Q: What does HISS give for fluorite-type NiSi2 (biaxially strained by -1.5% in the (110) plane) (remark: without LO-TO splitting)?
A: The highest optical phonon frequency at Γ is 373 cm^-1.

Task: estimate the DFT-HSE06 result for TiRh2Al3 (space group P4/mmm) (+1.5% biaxial strain in the (001) plane) (remark: without LO-TO splitting).
Answer: highest optical phonon frequency at Γ 404 cm^-1

Task: estimate the DFT-PBEsol result for Y2La4O9 (space group No. 164) (remark: without LO-TO splitting).
Answer: highest optical phonon frequency at Γ 557 cm^-1

Q: What does EAM (force field) give for Al3Co2 (space group No. 164) (remark: without LO-TO splitting)?
A: The highest optical phonon frequency at Γ is 337 cm^-1.

Q: What does DFT-r2SCAN give for ZrLaBa2O6 (space group No. 12) (uniaxial strain ∥ [010]: -0.8%) (remark: without LO-TO splitting)?
A: The highest optical phonon frequency at Γ is 682 cm^-1.

As measured, unstrained In2O3 (cubic bixbyite, Ia-3) has a highest zone-centre phonon of 636.2 cm⁻¹ (single crystal, 10 K, Raman spectroscopy).
Q: What does DFT-r2SCAN give for In2O3 (space group No. 12) (uniaxial strain ∥ [100]: -3%) (remark: without LO-TO splitting)?
A: The highest optical phonon frequency at Γ is 681 cm^-1.

As measured, unstrained ZnS (F-43m) has a highest zone-centre phonon of 277 cm⁻¹ (Raman scattering at room temperature).
Task: estimate the DFT-PBEsol result for 8H-ZnS (space group P63mc) (-2.4% biaxial strain in the (10-10) plane) (remark: without LO-TO splitting).
Answer: highest optical phonon frequency at Γ 353 cm^-1

Task: estimate the DFT-PBEsol result for PbAg2BeTe3Se (space group No. 1) (remark: without LO-TO splitting).
Answer: highest optical phonon frequency at Γ 476 cm^-1

Task: estimate the DFT-PBEsol result for Ga6AuLa (space group No. 123) (biaxially strained by -1% in the (100) plane) (remark: without LO-TO splitting).
Answer: highest optical phonon frequency at Γ 260 cm^-1

Task: estimate the DFT (LDA) result for B2 AlPd (space group No. 221) (biaxially strained by -1.2% in the (001) plane) (remark: doubtful: the k-mesh, or the interpolation on it, may be too coarse; without LO-TO splitting).
Answer: highest optical phonon frequency at Γ 249 cm^-1

In the lab, Br (Cmce) shows a highest zone-centre phonon of 302 cm⁻¹ (Raman spectroscopy).
Q: What does HSE06+D3 give for Br (space group I4/m) (remark: without LO-TO splitting)?
A: The highest optical phonon frequency at Γ is 281 cm^-1.

Task: estimate the BLYP result for PbTlYI6 (space group No. 149) (remark: without LO-TO splitting).
Answer: highest optical phonon frequency at Γ 143 cm^-1

Task: estimate the HISS result for Zr5Ga (space group P4/mmm) (remark: without LO-TO splitting).
Answer: highest optical phonon frequency at Γ 210 cm^-1

Task: estimate the PET-OMat-S (machine-learned potential) result for GaIr2Hf (space group No. 139) (remark: without LO-TO splitting).
Answer: highest optical phonon frequency at Γ 190 cm^-1

Q: What does DFT-r2SCAN give for CuPt (space group No. 221) (remark: without LO-TO splitting)?
A: The highest optical phonon frequency at Γ is 212 cm^-1.

Q: What does DFT-r2SCAN give for NiNb5 (space group No. 65) (at p = 15 GPa) (remark: without LO-TO splitting)?
A: The highest optical phonon frequency at Γ is 281 cm^-1.